First-principles data

| Compound | Space group | observed | Functional | Mean atomic volume [A^3/atom] |
|---|---|---|---|---|
| NdPt3B | P4mm | volume 16.06 Å³/atom (diffraction) | r2SCAN | 16.4 |